Computed values

When KZn2BSe3Cl2 (No. 155) is calculated with DFT-PBEsol, the calculated Eg^dir is 2.428 eV.
When In2GaAlP4 (No. 8) (-3.6% biaxial strain in the (100) plane) is calculated with evGW0@PBEsol, the calculated Eg^dir is 1.748 eV.
We ran DFT-r2SCAN on LiZnN (No. 216) and found that its calculated Eg^dir is 1.105 eV. In experiments on LiZnN (F-43m), the band gap is 1.91 eV (at an unstated temperature).
We ran HSE06+D3(BJ) on TiZr3SSe7 (No. 156) and found that its calculated Eg^dir is 0.727 eV.
We ran optPBE-vdW on PH2F3 (No. 63) (at 2 GPa) and found that its calculated Eg^dir is 6.422 eV.
We ran HSE06+D3 on F (No. 87) (remark: doubtful: two programs disagree under rVV10) and found that its calculated Eg^dir is 6.670 eV.
We ran PBE0 on LiAgCl2 (I-42d) and found that its calculated Eg^dir is 4.838 eV.
We ran r2SCAN+rVV10 on 2H-SnS2 (P-3m1) (+3.6% shear strain between [0001] and [11-20]) and found that its calculated Eg^dir is 2.198 eV. In experiments on unstrained SnS2 (P-3m1), the smallest direct gap is 2.88 eV (optical measurement).
When CaB2GeO6 (No. 148) is calculated with DFT-HSE06, the calculated Eg^dir is 6.976 eV.
We ran DFT-r2SCAN on Li2CdSiSe2STe (No. 8) and found that its calculated Eg^dir is 2.305 eV.
We ran DD-RSH-CAM on LiTiRhPb (F-43m) (+1% uniaxial strain along [001], other dimensions held) and found that its calculated Eg^dir is 1.794 eV.
We ran MS-PBEl on cubic AlSb and found that its calculated Eg^dir is 1.904 eV. When it is measured, the smallest direct gap is 2.3 eV.
We ran DD-r2SCANH on CsPbInCl6 (P312) and found that its calculated Eg^dir is 6.659 eV.
We ran DD-RSH-CAM+SOC on In3GaSe2S2 (No. 160) (-1.5% uniaxial strain along [11-20]) and found that its calculated Eg^dir is 1.873 eV.
We ran DD-r2SCANH on double perovskite Ba2ScTaO6 (Fm-3m) and found that its calculated Eg^dir is 5.540 eV. Experimentally, it has a band gap of 4.66 eV (powder, diffuse reflectance).
When CsAuC2 (No. 123) is calculated with PBEsol+D3(BJ), the calculated Eg^dir is 1.718 eV.
When RbCaH2F (No. 123) (+1.6% uniaxial strain along [100], other dimensions held) is calculated with DSH, the calculated Eg^dir is 6.179 eV.
When CsVCl6 (R-3) is calculated with BEEF-vdW, the calculated Eg^dir is 1.032 eV.
When SrGeSO6 (No. 149) is calculated with evGW0@r2SCAN, the calculated Eg^dir is 6.922 eV.
We ran HISS on InGaAl2O6 (No. 148) (+1% uniaxial strain along [0001], other dimensions held) and found that its calculated Eg^dir is 6.218 eV.
When ordered Mg0.2Zn0.8S (No. 160) is calculated with B1WC, the calculated Eg^dir is 3.297 eV.
When Mg2Si2GeO8 (C2) is calculated with DFT-HSE06, the calculated Eg^dir is 6.641 eV.
When Cs2Al2As2S (No. 12) (at 6 GPa) is calculated with rMS-RPBEl, the calculated Eg^dir is 1.992 eV.
We ran DFT-HSE06 on Zn4SeS2Te (No. 82) (+2% biaxial strain in the (100) plane) and found that its calculated Eg^dir is 2.470 eV.
We ran DFT-HSE06 on Sn3NO4F3 (No. 146) (at 2.5 GPa) (remark: doubtful: two programs disagree under PBEsol) and found that its calculated Eg^dir is 2.756 eV.
We ran DFT-HSE06 on Al2NP (No. 160) (-1.5% biaxial strain in the (0001) plane) and found that its calculated Eg^dir is 0.184 eV, its total energy per atom referenced to zero strain is 5.914 meV per atom and its half-trace of the in-plane stress tensor (compression negative) is -4.202 GPa.
When Li4AgCl5 (No. 160) (-1% uniaxial strain along [1-100]) is calculated with HSE12s, the calculated Eg^dir is 4.396 eV.
We ran DFT-PBEsol on Rb2NaZrOF5 (No. 107) and found that its calculated Eg^dir is 5.178 eV.
When CaMg5As4 (No. 164) is calculated with HSEsol, the calculated Eg^dir is 1.927 eV.
When GaSc4InN6 (No. 156) is calculated with DD-r2SCANH, the calculated Eg^dir is 2.165 eV.
When chalcopyrite ZnSnAs2 (I-42d) (+0.5% biaxial strain in the (001) plane) is calculated with evGW@r2SCAN, the calculated Eg^dir is 0.609 eV. As measured, unstrained ZnSnAs2 (I-42d) has a band gap of 0.73 eV.
We ran DFT-PBEsol on InGaAl2P4 (No. 38) and found that its calculated Eg^dir is 1.292 eV.